1T-hafnium diselenide (+0.5% uniaxial strain parallel to [0001]) was studied in TPSSh, where its computed band-gap energy equals 1.03 eV. Measurements on unstrained HfSe2 (P-3m1) find a band gap of 1.1 eV.
monoclinic Ba2Ag5YSe5S in Cm, #8 was studied in HSE, where its computed band-gap energy equals 1.94 eV.
Within WC, tetragonal BaPtSi3 in I4mm, #107 is found to have a computed band-gap energy of 0.00 eV. As measured, it has a band gap of 0 eV (a metal, no gap).
orthorhombic Sb3Ga2PAs4 in Imm2, #44 was studied in GGA-PBEsol, where its computed band-gap energy equals 0.00 eV.
trigonal ordered Sn0.25Si0.25Ge0.5 in P3m1, #156 (at 4.5 GPa) was studied in LDA (VWN), where its computed band-gap energy equals 0.00 eV.
tetragonal PtZn3 in P4/mmm, #123 was studied in r2SCAN+rVV10+SOC, where its computed band-gap energy equals 0.00 eV.
Within GGA-PBEsol, orthorhombic VCo5 in Cmmm, #65 (remark: doubtful) is found to have a computed band-gap energy of 0.00 eV.
Within HSE, orthorhombic La2Ti4Pd3Rh in Amm2, #38 is found to have a computed band-gap energy of 0.00 eV.
rhombohedral RuAlCl6 in R-3m, #166 (uniaxial ε_[0001] = +2%, ε⊥ = 0) was studied in LDA (remark: not the ground state), where its computed band-gap energy equals 0.00 eV.
Within BEEF-vdW, cubic Co3PtN in Pm-3m, #221 is found to have a computed band-gap energy of 0.00 eV.
CaAu2Si2 in I4/mmm (on the lattice of CaAu2Ge2) was studied in HISS, where its computed band-gap energy equals 0.00 eV.
monoclinic ScSeF in C2/m, #12 ((001)-plane biaxial strain: +2.25%) was studied in GW (G0W0@r2SCAN), where its computed band-gap energy equals 3.41 eV.
Within BEEF-vdW, orthorhombic LaPtGa2Al in Imm2, #44 is found to have a computed band-gap energy of 0.00 eV.
Within revM11, CH3Cl in Cmc21 (at 3 GPa) is found to have a computed band-gap energy of 13.03 eV.
tetragonal TiTaAgAl5 in P4/mmm, #123 was studied in LDA, where its computed band-gap energy equals 0.00 eV.
orthorhombic Cu2NiSiSe4 in Fmm2, #42 was studied in HSE (remark: doubtful), where its computed band-gap energy equals 0.41 eV.
Within HSE, BaRhCu2 in R3m is found to have a computed band-gap energy of 0.00 eV.
Within HISS, orthorhombic BaAu2P4 in Fddd, #70 (+2% biaxial strain parallel to (010), zero out-of-plane strain) is found to have a computed band-gap energy of 0.81 eV.
Within r²SCAN, tetragonal Li2TlGaS4 in I-4, #82 (lattice fixed to that of Li2TlGaSe4) is found to have a computed band-gap energy of 1.88 eV.
monoclinic Sc2AlGaN4 in C2/m, #12 was studied in GGA-PBEsol, where its computed band-gap energy equals 1.06 eV.
Within HSE, monoclinic In2Ti2O7 in C2/m, #12 is found to have a computed band-gap energy of 4.88 eV.
tetragonal Sr4SbTe2Cl in I4/mmm, #139 ((100)-plane biaxial strain: +1.2%) was studied in LDA, where its computed band-gap energy equals 1.10 eV.
rhombohedral CdGaPSe in R3m, #160 was studied in LDA, where its computed band-gap energy equals 0.40 eV.
Within LDA, cubic Tl4SbBi3 in P-43m, #215 is found to have a computed band-gap energy of 0.00 eV.